1. HfZrTi2Si4 (space group Pm): PBEsol lattice constant a 5.121 Å, lattice constant b 3.694 Å, lattice constant c 6.668 Å, density 6.291 g/cm³, mean distance to the nearest neighbour 2.519 Å, β of the conventional cell 90.12 °
2. Ni4SnGeO8 (space group #216): PBE+U lattice constant a 8.479 Å
3. barium zinc fluoride BaZnF4 (space group #36), -0.5% uniaxial strain along [100]: r²SCAN lattice constant a 4.192 Å, lattice constant b 14.52 Å, lattice constant c 5.842 Å, density 5.207 g/cm³, mean distance to the nearest neighbour 2.106 Å, shortest distance from Ba to its first shell of neighbours 2.637 Å [measured: BaZnF4 (Cmc21): a = 4.197, b = 14.546, c = 5.839 Å (295 K, diffraction, on the paper's own axes)]
4. NdAuPb (space group P63mc): PBEsol lattice constant a 4.792 Å, lattice constant c 7.661 Å, density 11.96 g/cm³, mean distance to the nearest neighbour 2.942 Å, shortest distance from Au to another atom 2.857 Å
5. GaBP2 (space group #160): PBEsol lattice constant a 3.509 Å, lattice constant c 17.58 Å, density 3.786 g/cm³, mean distance to the nearest neighbour 2.068 Å, shortest distance from B to its first shell of neighbours 1.956 Å, longest distance from B to its first shell of neighbours 2.113 Å
6. orthorhombic TbCrO3: PBE+U lattice constant a 5.610 Å, lattice constant b 7.667 Å, lattice constant c 5.322 Å [measured: a = 5.523, b = 7.584, c = 5.298 Å (powder, 295 K, X-ray Rietveld, on the paper's own axes)]
7. Al2B2N3Sb (space group #38), at 4 GPa: PBE lattice constant a 2.908 Å, lattice constant b 7.617 Å, lattice constant c 9.966 Å, density 3.601 g/cm³, mean distance to the nearest neighbour 1.655 Å, shortest distance from Sb to its first shell of neighbours 2.421 Å
8. indium gallium aluminum arsenide In2GaAlAs4 (space group #6), +2% biaxial strain in the (001) plane: PBE lattice constant a 7.073 Å, lattice constant b 4.292 Å, lattice constant c 7.179 Å, density 4.769 g/cm³, mean distance to the nearest neighbour 2.560 Å, shortest distance from Ga to its first shell of neighbours 2.539 Å